Computed values

Within HSE06 hybrid DFT, Rb3YBr6 in R-3, #148 (remark: without LO-TO splitting) is found to have a highest-frequency Γ mode without LO–TO splitting of 183 cm-1. Within HSE06 hybrid DFT, RhNi2Co3 in P4/mmm, #123 (remark: doubtful: it relaxed to a cell whose proportions differ from the given one's by over 8%; without LO-TO splitting) is found to have a highest-frequency Γ mode without LO–TO splitting of 271 cm-1. Rh7Ga in Fm-3m, #225 (+0.8% [001] uniaxial strain) was studied in DFT (PBEsol) (remark: without LO-TO splitting), where its highest-frequency Γ mode without LO–TO splitting equals 269 cm-1. Ti2NiAl8 in P4/mmm was studied in HSE06 hybrid DFT (remark: without LO-TO splitting), where its highest-frequency Γ mode without LO–TO splitting equals 377 cm-1. SrMgPdGe2 in I-4m2, #119 (+3% shear deformation between [100] and [001]) was studied in HSE06 hybrid DFT (remark: without LO-TO splitting), where its highest-frequency Γ mode without LO–TO splitting equals 282 cm-1. Within DFT (PBEsol), Ruddlesden-Popper Sr2TiO4 (+1.5% equibiaxial strain in (110)) (remark: without LO-TO splitting) is found to have a highest-frequency Γ mode without LO–TO splitting of 548 cm-1. As measured, unstrained Sr2TiO4 (I4/mmm) has a highest zone-centre phonon of 578 cm⁻¹ (powder, Raman). Within EAM (force field), PtPd3 in Cmmm, #65 (remark: without LO-TO splitting) is found to have a highest-frequency Γ mode without LO–TO splitting of 227 cm-1. Ba2CuNiGe6 in Amm2, #38 (at the lattice parameters of Ba2CuAgGe6) was studied in r2SCAN meta-GGA (remark: without LO-TO splitting), where its highest-frequency Γ mode without LO–TO splitting equals 195 cm-1. Within MACE-MPA-0 (machine-learned potential), SrCa3Ge2O8 in Pm (remark: without LO-TO splitting) is found to have a highest-frequency Γ mode without LO–TO splitting of 618 cm-1. CaAuInGa in C2/m was studied in DFT (PBEsol) (remark: without LO-TO splitting), where its highest-frequency Γ mode without LO–TO splitting equals 202 cm-1. Within r2SCAN meta-GGA, CuSn4 in Ccce, #68 (+1% [010] uniaxial strain) (remark: without LO-TO splitting) is found to have a highest-frequency Γ mode without LO–TO splitting of 148 cm-1. Within SevenNet-0 (machine-learned potential), Cd2Fe3Si in R-3m (+1.6% biaxial strain in the (0001) plane) (remark: without LO-TO splitting) is found to have a highest-frequency Γ mode without LO–TO splitting of 387 cm-1. Within PET-MAD-S 1.6 (machine-learned potential), HfNbGe2 in R-3m, #166 (remark: without LO-TO splitting) is found to have a highest-frequency Γ mode without LO–TO splitting of 257 cm-1. RbFeF6 in R-3m, #166 was studied in HSE06 hybrid DFT (remark: without LO-TO splitting), where its highest-frequency Γ mode without LO–TO splitting equals 686 cm-1. CaZn5O6 in C222, #21 was studied in PET-OMAD-S (machine-learned potential) (remark: without LO-TO splitting), where its highest-frequency Γ mode without LO–TO splitting equals 532 cm-1. Within SevenNet-0 (machine-learned potential), Sc2RuPd in P4/mmm, #123 (remark: without LO-TO splitting) is found to have a highest-frequency Γ mode without LO–TO splitting of 253 cm-1. Rb2PdF5 in P4/mmm, #123 (under an applied pressure of 2.5 GPa) was studied in DFT (PBEsol) (remark: without LO-TO splitting), where its highest-frequency Γ mode without LO–TO splitting equals 548 cm-1. Within r2SCAN meta-GGA, Na2Ga2OSe3 in C2, #5 (+1% [010] uniaxial strain, lateral dimensions fixed) (remark: without LO-TO splitting) is found to have a highest-frequency Γ mode without LO–TO splitting of 623 cm-1. Within DFT (PBEsol), zinc-blende CdTe (+1.5% shear deformation between [001] and [110]) (remark: without LO-TO splitting) is found to have a highest-frequency Γ mode without LO–TO splitting of 141 cm-1. Measurements on unstrained CdTe (F-43m) find a highest zone-centre phonon of 141 cm⁻¹ (Raman scattering). wurtzite CdSe in P63mc, #186 (+1% equibiaxial strain in (10-10)) was studied in HSEsol (remark: without LO-TO splitting), where its highest-frequency Γ mode without LO–TO splitting equals 187 cm-1. In2Se5S in P1 (+2% uniaxial strain along [001], other dimensions held) was studied in r2SCAN+D3(BJ) (remark: without LO-TO splitting), where its highest-frequency Γ mode without LO–TO splitting equals 295 cm-1. double perovskite Sr2AlTaO6 (under an applied pressure of 2 GPa) was studied in DFT (PBEsol) (remark: without LO-TO splitting), where its highest-frequency Γ mode without LO–TO splitting equals 871 cm-1. Within r2SCAN meta-GGA, ordered BeCd0.5Zn0.5Te2 in P3m1, #156 (remark: without LO-TO splitting) is found to have a highest-frequency Γ mode without LO–TO splitting of 478 cm-1. Within DFT (PBEsol), Mo4ZnAlC2 in P-6m2, #187 (remark: without LO-TO splitting) is found to have a highest-frequency Γ mode without LO–TO splitting of 660 cm-1. Within r2SCAN meta-GGA, BaMg4Ge3 in P4/mmm, #123 (remark: without LO-TO splitting) is found to have a highest-frequency Γ mode without LO–TO splitting of 314 cm-1. Within DFT (PBEsol), V2PtC in R3m, #160 (remark: without LO-TO splitting) is found to have a highest-frequency Γ mode without LO–TO splitting of 746 cm-1. Ca2LaP2 in R-3m, #166 was studied in HSE06+D3(BJ) (remark: without LO-TO splitting), where its highest-frequency Γ mode without LO–TO splitting equals 307 cm-1. Mg2WAu3 in P4/mmm, #123 was studied in DFT (PBEsol) (remark: without LO-TO splitting), where its highest-frequency Γ mode without LO–TO splitting equals 259 cm-1. Within DFT (PBEsol), V4ReMo3 in Fmmm, #69 (remark: without LO-TO splitting) is found to have a highest-frequency Γ mode without LO–TO splitting of 315 cm-1. La2Sn2Te in R-3m, #166 was studied in DFT (PBEsol) (remark: without LO-TO splitting), where its highest-frequency Γ mode without LO–TO splitting equals 167 cm-1. Mn2CrSn in F-43m, #216 was studied in PET-OMat-S (machine-learned potential) (remark: without LO-TO splitting), where its highest-frequency Γ mode without LO–TO splitting equals 253 cm-1. Within r2SCAN meta-GGA, Fe3Ag3O4 in R-3m, #166 (at the lattice parameters of Ag3Au3O4) (remark: without LO-TO splitting) is found to have a highest-frequency Γ mode without LO–TO splitting of 536 cm-1.